Simulation summary

PBE run on NiTe2, (10-10) film, about 10 Å thick, with I for the outermost Te finished: computed bandgap energy = 0.00 eV
PBE0@PBE run on CuPt-ordered In2PAs in R3m finished: computed bandgap energy = 1.34 eV
r2SCAN run on TiHf2NbC4 in C2/m, (010) face, 6.4 Å film finished: computed bandgap energy = 0.00 eV
PBEsol run on SnPbSi2S6 in R3 finished: computed bandgap energy = 1.09 eV
PBE0@PBE run on Al2CS in R3m, (11-20) face, 3.5 Å film finished: computed bandgap energy = 3.37 eV
B3LYP run on Sc2B2S5O in C2 finished: computed bandgap energy = 2.55 eV
PBEsol run on Ta3Te2S4, isolated sheet finished: computed bandgap energy = 0.00 eV
PBE run on Ga2O3, (0001) film, about 9 Å thick, with Y for the outermost Ga finished: computed bandgap energy = 1.32 eV
HSE06@PBE run on BiSbSeTe2 in C2/m, sheet, 2 layers finished: computed bandgap energy = 0.66 eV
PBEsol run on Ti3CN2 in I4/mmm, (001) face, 19.1 Å film finished: computed bandgap energy = 0.00 eV
GLLB-SC run on ordered Sn0.1Ge0.1Si0.8C in C222 finished: computed bandgap energy = 2.42 eV
PBEsol run on Li9Al4 in P-1, (110) surface, 8.7 Å film finished: computed bandgap energy = 0.00 eV
PBE run on ordered AlP0.2As0.8 in R3m finished: computed bandgap energy = 1.43 eV
PBEsol run on SnSiO4 in I41md finished: computed bandgap energy = 2.35 eV
RPBE run on IrO2, thin film exposing the (100) face, about 11 Å thick, with S for the outermost O finished: computed bandgap energy = 0.00 eV
LDA (VWN) run on GeBi2Te4 in R-3m, isolated sheet, 1 layer finished: computed bandgap energy = 0.93 eV; vs experimental value: bulk GeBi2Te4 (R-3m): band gap 0.18 eV
LDA run on InSb2Se4Br in C2/m finished: computed bandgap energy = 0.88 eV; vs experimental value: band gap 1.35 eV (UV-vis diffuse reflectance)
PBEsol run on Ta2Nb2C3 in R3m, (11-20) face, 4.7 Å film finished: computed bandgap energy = 0.00 eV
HSE06@PBE run on ordered Mg0.5Zn0.5O in Pmc2_1, (010) face, 5.7 Å film finished: computed bandgap energy = 4.06 eV; vs experimental value: Mg0.5Zn0.5O (alloy, P63mc): band gap 4.5 eV (film)
MS2 run on t-ZrO2 finished: computed bandgap energy = 4.40 eV; vs experimental value: band gap 5.8 eV (tetragonal)
PBE run on YCrO3 in Pnma (remark: not the ground state) finished: computed bandgap energy = 1.17 eV
SCAN run on Zr3Cu4Pb2 in P-62m finished: computed bandgap energy = 0.00 eV
revPBE run on AuAg in Pmmn, (010) surface, 12.1 Å film finished: computed bandgap energy = 0.00 eV
PBE0@PBE run on Mg3SnGe2Si2N8 in P1 finished: computed bandgap energy = 3.35 eV